V2TiO6 [Amm2] by HSEsol -> computed least direct gap 2.21 eV, density 4.66 g/cm³, energy above competing phases 15 meV/atom
Zn12GaAl3Sb8Te10 [P21] by r2SCAN+rVV10 -> computed least direct gap 0.08 eV
AgRb2I [P4/mmm] by r2SCAN+rVV10 -> computed least direct gap 1.96 eV
MoWSe2S2 [P-6m2] by HSE06+D3 -> computed least direct gap 1.14 eV, density 7.83 g/cm³, energy above competing phases 45 meV/atom; vs measured: MoWSe2S2 (alloy, P63/mmc): optical gap 1.74 eV (nanostructure, UV-Vis absorbance)
Lu2BaO4 [Cmcm] by HSE06 hybrid DFT -> computed least direct gap 4.43 eV
AgMgTmAs2 [P3m1] by HSE06 hybrid DFT (remark: 4f levels left out) -> computed least direct gap 1.68 eV, computed band gap with spin-orbit coupling 1.09 eV
Ta2AgKN4 [P-3m1] by HSE06 hybrid DFT -> computed least direct gap 2.48 eV, computed band gap with spin-orbit coupling 1.98 eV, density 8.66 g/cm³, energy above competing phases 185 meV/atom
post-titanite CaGe2O5 by HSE06 hybrid DFT -> computed least direct gap 4.88 eV
BaTe3 [P-421m] by HSE06 hybrid DFT -> computed least direct gap 1.60 eV
ordered In0.4Al0.6Sb [I-4m2] by HSE06 hybrid DFT -> computed least direct gap 1.43 eV, computed band gap with spin-orbit coupling 1.19 eV
Re2Ba2O9 [Pnma] by HSE06 hybrid DFT -> computed least direct gap 3.74 eV, computed band gap with spin-orbit coupling 3.72 eV
ordered Sn0.5Ge0.5O2 [Cmmm] by HSE06 hybrid DFT -> computed least direct gap 2.97 eV